First-principles data

When K$_2$TaVO$_6$ in P4/mmm is calculated with PBE, the bulk modulus is 178 GPa.
When TiSi in Cmmm (+1% biaxial strain in the (100) plane) is calculated with r2SCAN, the density of states within about 0.2 eV of the Fermi level is 0.532 states/eV per atom, the energy relative to the unstrained cell is 1.673 meV/atom and the mean in-plane stress, positive in tension is 2.037 GPa.
We ran PBE+D3(BJ) on ordered GaTe$_{0.5}$Se$_{0.5}$ in R3m and found that its bulk modulus is 29 GPa.
We ran PBEsol on Mg$_3$CuO$_4$ in Pm-3m (+1% (001) biaxial strain) and found that its volume is 9 Å³/atom.
When MnCu3 in P4/mmm is calculated with PBE (remark: not the ground state), the density is 8.147 g/cm³, the mean distance to the nearest neighbour is 2.553 Å, the lattice constant a is 2.700 Å, the lattice constant c is 6.868 Å and the mean distance from the Mn site to its 12 nearest neighbours is 2.631 Å.
We ran LDA on B$_2$CS in R3m and found that its mean electron mass is 0.35 m_e.
We ran PBE+SOC on a sheet of InTe and found that its calculated band gap is 1.6 eV.
When ordered W$_{0.5}$Mo$_{0.5}$Se$_2$ in P-6m2 (+1.6% (0001) biaxial strain, out-of-plane dimension fixed) is calculated with PBEsol0, the calculated smallest direct gap is 2.335 eV. Experimentally, unstrained W0.5Mo0.5Se2 (alloy, P63/mmc) has a smallest direct gap of 1.56 eV (optical absorption at room temperature).